Calculated properties

r2SCAN+rVV10 run on Na2AsBr5 in C2 finished: V/N = 30 Å³/atom
r²SCAN run on MgH4C4O6 in C2/c finished: V/N = 9 Å³/atom [measured: volume = 9.47 Å³/atom (293 K, diffraction)]
r²SCAN run on V5Pd4Pt in P4/mmm finished: V/N = 14 Å³/atom
r2SCAN+rVV10 run on YMgSb in I4/mmm finished: V/N = 25 Å³/atom
r2SCAN+U+rVV10 run on LiTlMn2Cl6 in C2/c finished: V/N = 27 Å³/atom
r²SCAN run on La2NiZn7 in P-4m2 finished: V/N = 19 Å³/atom
r2SCAN+U+rVV10 run on K3AgCo2Cl8 in P-3m1 finished: V/N = 27 Å³/atom
r2SCAN+rVV10 run on C28H28N2Ni2O14 in P-1 finished: V/N = 9 Å³/atom
r²SCAN run on La4GeN2 in Cmcm finished: V/N = 23 Å³/atom
r²SCAN run on UTcS3 in Pnma finished: V/N = 18 Å³/atom
r²SCAN run on LiCa3Si2N5 in C2/c finished: V/N = 12 Å³/atom
r2SCAN+rVV10 run on Cs2N2Br in C2/m finished: V/N = 34 Å³/atom
r²SCAN run on SrLa2Ag2 in P4/mbm finished: V/N = 32 Å³/atom
r²SCAN run on CaPd2Ga2 in P4/nmm finished: V/N = 19 Å³/atom
r²SCAN run on LaNi4CuGa2 in R-3m finished: V/N = 15 Å³/atom
r2SCAN+U run on usovite-type Ba2CaCuCr2F14 finished: V/N = 13 Å³/atom [measured: volume = 13.40 Å³/atom (diffraction)]
r²SCAN run on Ti6CoNi5 in C2/m finished: V/N = 13 Å³/atom
r2SCAN+rVV10 run on Ba4BiAs2 in I-42d finished: V/N = 37 Å³/atom
r²SCAN run on La8Co2S in C2/m finished: V/N = 31 Å³/atom
r²SCAN run on Ba24Sr5 in Cm finished: V/N = 65 Å³/atom
r²SCAN run on La10Sn4O3 in I4/mmm finished: V/N = 27 Å³/atom
r²SCAN run on CoPdPt14 in Amm2 finished: V/N = 15 Å³/atom
r2SCAN+rVV10 run on Cs3ScU2Se6 in C2/m finished: V/N = 32 Å³/atom
r²SCAN run on Na2LaCeSn2 in P-6m2 finished: V/N = 30 Å³/atom